Simulation summary

WMo2Pt (No. 123)
functional: DFT-PBEsol
C13: 250.7 GPa
C33: 392.5 GPa
C44: 192.9 GPa
Voigt-Reuss-Hill Poisson ratio ν_VRH: 0.311
longitudinal wave velocity of the polycrystalline aggregate: 5.517 km s⁻¹
aggregate shear-wave velocity VS: 2.891 km s⁻¹

ordered Cs0.5Li0.5I (No. 129), +1.5% uniaxial strain along [001]
functional: DFT (r2SCAN)
mean transverse strain ε_trans: -0.132 %

Ge3C (P-3m1)
functional: HSE12s
remark: without LO-TO splitting
maximum zone-center phonon frequency (no LO-TO splitting): 675 cm-1

3R-NbS2 (R3m), +1.5% shear strain between [11-20] and [0001]
functional: HSE06+D3(BJ)
remark: without LO-TO splitting
maximum zone-center phonon frequency (no LO-TO splitting): 411 cm-1
experimental value: unstrained NbS2 (3-layer polytype, R3m): highest zone-centre phonon = 450 cm⁻¹ (Raman spectroscopy)

KBO2 (C2/m)
functional: DD-PBE0
calculated band-gap energy: 9.3 eV

Mg2Si (Fm-3m), +1.5% shear strain between [001] and [110]
functional: hybrid DFT (HSE06)
calculated Eg (direct): 2.516 eV
experimental value: unstrained Mg2Si (antifluorite, Fm-3m): smallest direct gap = 2.27 eV (E0 transition at k = 0, tentative assignment, electroreflectance)

In2GaSb3 (No. 44)
functional: DFT-PBEsol
volume per atom: 33 Å³/atom

CsBrF2 (No. 166)
functional: vdW-DF-cx
lowest optical-branch frequency at the BZ center (negative for an imaginary mode): 76.28 cm-1

Y2IrNi3 (No. 166)
functional: DFT-PBEsol
remark: doubtful
ħω_p (directional average): 3.648 eV
bare in-plane plasma frequency ωp,ab: 3.642 eV
bare c-axis plasma frequency ωp,c: 3.661 eV

K2PtS2 (No. 71), +2% biaxial strain in the (010) plane
functional: WC
calculated band-gap energy: 1.1 eV

RbC (No. 189)
functional: MGGAC
calculated Eg (direct): 4.200 eV

ordered IrPTe0.25S0.75 (No. 146)
functional: r2SCAN0
calculated band-gap energy: 2.9 eV

InAlO3 (No. 160)
functional: DFT-PBEsol
B0: 197 GPa

BiSbTe3 (No. 10)
functional: r2SCAN+D3(BJ)
electron band mass: 0.12 mₑ

PbZn3SSe3 (P3m1), on the lattice of CdZn3SSe3
functional: DSH
calculated band-gap energy: 2.0 eV

wurtzite cadmium(II) selenide (No. 186), -1% biaxial strain in the (10-10) plane
functional: PBEsol on HSE06 bands with spin–orbit coupling
direction-averaged μe at 300 K: 734.6 cm²/(V s)
mean μe in the strained plane at 300 K: 729.1 cm²/(V s)
300 K electron mobility, perpendicular to the plane of strain: 745.5 cm²/(V s)
hole mobility μh at 300 K (averaged over directions): 44.25 cm²/(V s)
in-plane averaged hole mobility μh (strained plane, T = 300 K): 50.04 cm²/(V s)
hole mobility perpendicular to the strained plane at 300 K: 32.67 cm²/(V s)
experimental value: unstrained CdSe (P63mc): electron mobility = 650 cm²/(V s) (295 K), hole mobility = 50 cm²/(V s) (300 K)

BaGaSiF (No. 129), on the lattice of BaAlSiF
functional: DFT-PBEsol
remark: doubtful: a control may not isolate what it is meant to, or may not be quite as described
lowest optical-branch frequency at the BZ center (negative for an imaginary mode): 61.67 cm-1

NbGaBr6 (No. 148)
functional: PET-MAD-S 1.6 (machine-learned potential)
VRH shear modulus G: 6.20 GPa
E_VRH: 15.37 GPa
C11: 20.48 GPa
C12: 4.55 GPa
C13: 4.97 GPa
C33: 18.91 GPa

Ca3Al2Te6 (No. 146), -2% biaxial strain in the (0001) plane
functional: DFT-PBEsol
remark: doubtful
average ε∞: 7.375
mean long-wavelength refractive index: 2.716

BaRaPb2F8 (P4/mmm)
functional: PBE0-1/3+SOC
volume per atom: 19 Å³/atom

Pb7Si3 (R3m)
functional: BEEF-vdW
density of states within about 0.2 eV of the Fermi energy: 0.460 states/eV per atom

ordered GaP0.5As0.5 (No. 156), +0.5% biaxial strain in the (0001) plane
functional: DFT (r2SCAN)
calculated band-gap energy: 1.2 eV
experimental value: unstrained GaP0.5As0.5 (alloy, F-43m): band gap = 2.0 eV (300 K)

AlAgSeS (No. 156)
functional: DFT-PBEsol
electron band mass: 0.14 mₑ

TiMoS4 (No. 160), -0.8% uniaxial strain along [1-100]
functional: rVV10
lowest optical-branch frequency at the BZ center (negative for an imaginary mode): 30.49 cm-1